* monoclinic MnCl3 (space group C2/m, no. 12): r²SCAN+U+rVV10 ΔEf -1.25 eV atom⁻¹
* Eu3GeS4Br2 (space group R3): r²SCAN+rVV10 ΔEf -1.70 eV atom⁻¹
* tetragonal CsAu (space group P42/nmc, no. 137): r2SCAN meta-GGA ΔEf -0.33 eV atom⁻¹
* orthorhombic NaO3 (space group Imm2, no. 44): r2SCAN meta-GGA ΔEf -0.62 eV atom⁻¹
* orthorhombic Ca9Ag2Zn7 (space group Pmmm, no. 47): r2SCAN meta-GGA ΔEf -0.20 eV atom⁻¹
* orthorhombic Cs2NaVS4 (space group Fddd, no. 70): GGA-PBE ΔEf -1.17 eV atom⁻¹
* trigonal LiCoSe2 (space group P-3m1, no. 164): r²SCAN+rVV10 ΔEf -0.74 eV atom⁻¹
* monoclinic LiVO3 (space group C2/c, no. 15), without spin polarization: r2SCAN meta-GGA ΔEf -2.47 eV atom⁻¹
* orthorhombic CuZnBS3 (space group C222, no. 21): r2SCAN meta-GGA ΔEf -0.56 eV atom⁻¹
* orthorhombic Cd2PdO4 (space group Pbam, no. 55): r2SCAN meta-GGA ΔEf -0.98 eV atom⁻¹
* CdZn2BeTe4 (space group I-42m): r²SCANh ΔEf -0.58 eV atom⁻¹
* tetragonal BeCN2 (space group P41212, no. 92): GGA-PBE ΔEf -0.37 eV atom⁻¹
* tetragonal SrNi2GeP (space group P4/nmm, no. 129): GGA-PBEsol ΔEf -0.70 eV atom⁻¹
* PbZn2SnO6 (space group R3): r²SCAN+rVV10 ΔEf -1.52 eV atom⁻¹
* trigonal V2CH2 (space group P-3m1, no. 164): r2SCAN meta-GGA ΔEf -0.45 eV atom⁻¹
* As4OS5 (space group Cm): r²SCAN+D4 ΔEf -0.22 eV atom⁻¹
* Ba2MoReO6 (space group Fm-3m): r²SCAN+U ΔEf -2.55 eV atom⁻¹
* hexagonal ReB2 (space group P6/mmm, no. 191): r2SCAN meta-GGA ΔEf 0.23 eV atom⁻¹
* orthorhombic CaBe2N2 (space group Pnma, no. 62): GGA-PBE ΔEf -0.94 eV atom⁻¹
* CoSO4·H2O (space group C2/c): GGA-PBE ΔEf -1.11 eV atom⁻¹; vs experimental value: formation enthalpy = -1199 kJ/mol for CoH2SO5, or -1.381 eV/atom (298.15 K, compiled experimental value)
* tetragonal Ba11Co4O20 (space group P422, no. 89): r²SCAN+U ΔEf -2.24 eV atom⁻¹
* monoclinic Na3Mo2Br9 (space group Cm, no. 8): r²SCAN+U ΔEf -1.25 eV atom⁻¹
* orthorhombic Cs2Ag2GeTe4 (space group Ibam, no. 72): r²SCAN+rVV10 ΔEf -0.59 eV atom⁻¹
* rhombohedral LaAu2Sn (space group R-3m, no. 166): r2SCAN meta-GGA ΔEf -0.77 eV atom⁻¹
* monoclinic NaLi3Zn2O4 (space group C2, no. 5): r2SCAN meta-GGA ΔEf -1.75 eV atom⁻¹
* tetragonal Li13Pd3 (space group P4/nmm, no. 129): r2SCAN meta-GGA ΔEf -0.20 eV atom⁻¹
* monoclinic RbCuFeF7 (space group C2, no. 5): r²SCAN+U ΔEf -2.37 eV atom⁻¹
* RbCr(C2O4)2·2H2O (space group C2/m): r2SCAN meta-GGA ΔEf -1.40 eV atom⁻¹
* rhombohedral LiLu2CuSe4 (space group R-3m, no. 166): r2SCAN meta-GGA ΔEf -1.61 eV atom⁻¹
* monoclinic LaNiSn (space group C2/m, no. 12): r2SCAN meta-GGA ΔEf -0.64 eV atom⁻¹
* tetragonal ThUPdPt5 (space group P4/mmm, no. 123): r²SCAN+rVV10 ΔEf -0.96 eV atom⁻¹
* tetragonal Hf2Co2SbAs (space group P-4m2, no. 115): r2SCAN meta-GGA ΔEf -0.72 eV atom⁻¹